Simulation summary

## ScPb₂NbO₆ (Amm2, No. 38)
evGW0@r2SCAN results
calculated Eg (direct): 4.296 eV
expt.: ScPb2NbO6 (alloy, Pm-3m): band gap = 3.2 eV (optical absorption edge)

## Cd₄MgZnSe₅Te (Cm, No. 8), -3% isotropic strain within the (001) plane
r2SCAN+SOC results
calculated Eg (direct): 1.027 eV

## Cd₄MgS₅ (R3m, No. 160)
HSE06 results
calculated Eg (direct): 2.362 eV

## CdCN2 (I-42d)
revM11 results
calculated Eg (direct): 9.153 eV

## 4H-SnS₂ (P6₃mc, No. 186), +1% isotropic strain within the (0001) plane
HSE06+D3(BJ) results
calculated Eg (direct): 2.392 eV
expt.: unstrained SnS2 (CdI2 type, P-3m1): smallest direct gap = 2.88 eV (single crystal, forbidden direct transitions, optical absorption)

## SrAl₂O₄ (P2₁/m, No. 11)
PBEsol results
calculated Eg (direct): 4.722 eV
expt.: SrAl2O4 (P21): optical gap = 6.5 eV (onset of fundamental absorption in VUV spectra)

## CsRb₃TeHI (Imm2, No. 44)
DD-PBE0 results
calculated Eg (direct): 3.901 eV

## wurtzite SiC, +0.5% uniaxial strain parallel to [112̄0]
GFN1-xTB (tight binding) results
calculated Eg (direct): 4.220 eV
expt.: unstrained SiC (3C, F-43m): smallest direct gap = 5.8 eV (X5v-X1c critical point transition, assigned with band calculation, reflectivity)

## BaAl₂O₄ (P6₃22, No. 182)
B3LYP+SOC results
calculated Eg (direct): 6.018 eV
expt.: BaAl2O4 (P63): band gap = 5.8 eV (approximate)

## CsLuS₂ (P6₃/mmc, No. 194)
rMS-RPBEl results
calculated Eg (direct): 3.304 eV

## ThSe₂Cl₂ (C2/m, No. 12)
HSE06+D3(BJ) results
calculated Eg (direct): 1.921 eV
VRH shear modulus G: 12.13 GPa
Hill Young's modulus EH: 31.26 GPa
Poisson's ratio (Hill): 0.289

## Mg₂HgZn₂O₅ (R3m, No. 160)
r2SCAN results
calculated Eg (direct): 0.308 eV